DFT results

Experiment gives CdS (hexagonal, P63mc) a Debye temperature of 215 K.
Q: What does MACE-MPA-0 (machine-learned potential) give for zincblende CdS in F-43m?
A: The Debye temperature from elastic wave velocities is 199.2 K.

Task: estimate the MACE-MPA-0 (machine-learned potential) result for Au2InAl3 in Fmm2 (remark: without LO-TO splitting).
Answer: highest phonon wavenumber at q = 0 (without LO–TO splitting) 256 cm⁻¹

Task: estimate the PET-OMat-S (machine-learned potential) result for Ag3PTe4 in I-42m.
Answer: E_f 0.00 eV/atom

Q: What does r2SCAN meta-GGA give for MgBa2TeO6 in Fm-3m (remark: doubtful)?
A: The orientationally averaged effective hole mass (harmonic average) is 1.288 m0.

Q: What does rSCAN give for Y2InGaO6 in R3?
A: The calculated smallest valence-to-conduction band gap at the same k-point is 3.650 eV.

Task: estimate the PET-OMat-S (machine-learned potential) result for TaMnB4 in Pmmm.
Answer: E_f -0.44 eV/atom

Q: What does r2SCAN meta-GGA give for Dy2IrNi in Fm-3m (+1.5% uniaxial strain along [001]) (remark: doubtful)?
A: The D(E) averaged from about 0.2 eV below to about 0.2 eV above EF is 3.466 states/eV per atom and the avg. Fermi velocity vF is 0.999 10⁵ m/s.

Task: estimate the PBE+D3(BJ) result for TaVW2S8 in Pmm2 (at the lattice parameters of TaNbW2S8).
Answer: calculated band-gap energy 0.00 eV

Q: What does GGA-PBE give for zincblende Sn0.5Ge0.5?
A: The E_f is 0.03 eV/atom.

In experiments on GaN (F-43m), the Knoop hardness is 17.95 GPa (zincblende). In experiments on GaN (P63mc), the Poisson's ratio is 0.23 (biaxial strain, survey of literature data, x-ray lattice strain) and the transverse speed of sound is 4.444 km/s (single crystal, average of measured single-crystal elastic constants). In experiments on GaN (wurtzite, P63mc), the longitudinal speed of sound is 8 km/s and the Debye temperature is 600 K.
Task: estimate the PBE+D3(BJ) result for zincblende GaN in F-43m.
Answer: polycrystalline Poisson's ratio ν (Hill average) 0.261, Vickers hardness predicted by an empirical model 15.33 GPa, isotropic aggregate VP 7.258 km/s, polycrystalline transverse sound velocity 4.128 km/s and Debye temperature from elastic wave velocities 602.3 K

Experimentally, Be (P63/mmc) has a volume of 8.11 Å³/atom (diffraction).
Q: What does PET-OMat-S (machine-learned potential) give for Be in P6_3/mmc?
A: The V/N is 7.8 Å³ per atom.

Task: estimate the PET-MAD-S 1.6 (machine-learned potential) result for MgSn2Zn5Te8 in P3m1.
Answer: lowest zone-center optical phonon frequency (negative if imaginary) -51.93 cm⁻¹

Q: What does r2SCAN meta-GGA give for AlPO4 in I-4 (-2.25% (001) biaxial strain)?
A: The lowest zone-center optical phonon frequency (negative if imaginary) is 140.1 cm⁻¹.

Task: estimate the GGA-PBEsol result for CaTiB4C4 in P4/m (-3% (001) biaxial strain).
Answer: D(E) averaged from about 0.2 eV below to about 0.2 eV above EF 0.137 states/eV per atom, E(ε) − E(0) 44.95 meV atom⁻¹ and ⟨σ∥⟩ (tension positive) -27.55 GPa

Experiment gives MgTe (P63mc) a band gap of 3.49 eV (β, wurtzite, direct).
Q: What does GW (G0W0 from LDA) give for wurtzite MgTe?
A: The calculated band-gap energy is 3.42 eV.

Q: What does GGA-PBE give for NaSb3O9 in P6/mmm (+1% (0001) biaxial strain)?
A: The (0001) out-of-plane strain is -0.128 %.

Task: estimate the GGA-PBEsol result for tetragonal MoO2 (remark: doubtful).
Answer: D(E) averaged from about 0.2 eV below to about 0.2 eV above EF 0.437 states/eV per atom and near-EF spin polarization 40.69 %

Task: estimate the r2SCAN meta-GGA result for MgNi2B2O6 in Pnnm.
Answer: maximum atom-resolved spin moment 1.700 μB

Task: estimate the GGA-PBE result for Co2NiSi6 in I4/mmm (+1% biaxial strain in the (100) plane).
Answer: V/N 13.1 Å³ per atom

Task: estimate the GGA-PBEsol result for zincblende Si0.5Ge0.5 in F-43m (+0.75% (001) biaxial strain).
Answer: V/N 21.4 Å³ per atom

Q: What does GGA-PBE give for ZrSiC2 in P63mc?
A: The E_f is -0.04 eV/atom.

Task: estimate the GGA-PBEsol result for ScIn3O6 in R3 (+1.5% (0001) biaxial strain).
Answer: V/N 12.7 Å³ per atom

Task: estimate the GGA-PBE result for Pb2TiTaO6 in P4/mmm (+1% uniaxial strain along [100]).
Answer: calculated band-gap energy 0.00 eV

Task: estimate the GGA-PBEsol result for IrCu in P-1.
Answer: V/N 13.6 Å³ per atom